When a sheet of MnZnCl4 is calculated with LDA, the largest local magnetic moment (spin contribution) is 4.409 μB.

We ran LDA on a neutral Y vacancy (site 1 of 2) in Y2Sc3InN6 (Pm) (36-atom cell, from the pure elements) (remark: doubtful: it includes the strain energy of another functional's geometry) and found that its E_form is 9.36 eV.

When an In dopant on a Ge site (InGe) (site 1 of 2) in CdGeAs2 (No. 38) (dopant: In, 25%) is calculated with PBE, the lattice parameter along the a axis is 8.526 Å, the lattice constant b is 8.387 Å, the cell length c is 12.17 Å, the ⟨d_NN⟩ (dopant site, 4-fold coordination) is 2.716 Å and the change in average atomic volume is 1.294 %.

We ran PBEsol on the (001) face of rutile HfO2 (No. 136) (4.8 Å thick film) and found that its IP is 4.73 eV.

When IrPd3 (No. 11) is calculated with PBEsol, the shortest interatomic distance d_min is 2.650 Å.

We ran r2SCAN on VMn7N2 (No. 123) (remark: doubtful: it includes the strain energy of another functional's geometry) and found that its ΔE_f is -0.03 eV/atom.

Experiment gives bulk HfS2 (1T layered, P-3m1) a band gap of 2.0 eV. When a two-dimensional (2D) nanosheet of 1T-HfS2 (No. 164) (1 layer thick) is calculated with vdW-DF-cx, the calculated band gap E_g is 1.15 eV.

In experiments on the (110) surface of NiAl (Pm-3m), the work function is 4.81 eV (CsCl structure (B2), (110) face, photoemission low-energy cutoff). When the (110) face of B2 NiAl (8.2 Å thick film) is calculated with PBE, the electron work function is 4.77 eV.

We ran PET-OMat-S (machine-learned potential) on a substitutional Ag atom (AgCo) in fcc Co (site fraction 1/27) and found that its substitution energy is 1.36 eV.

We ran PBE on the (100) face of Ga2AlAs3 (No. 44) (4.0 Å thick film) and found that its electron affinity is 3.65 eV.

When a Sb dopant on a Mo site (SbMo) in ordered W0.5Mo0.5S2 (No. 187) (site fraction 1/4) is calculated with r2SCAN+D3(BJ), the lattice parameter along the a axis is 3.240 Å, the ⟨d_NN⟩ (dopant site, 6-fold coordination) is 2.517 Å and the change in average atomic volume is 3.450 %.

When MnBi2Se2Te2 (No. 1) is calculated with B3LYP, the largest local magnetic moment (spin contribution) is 4.385 μB.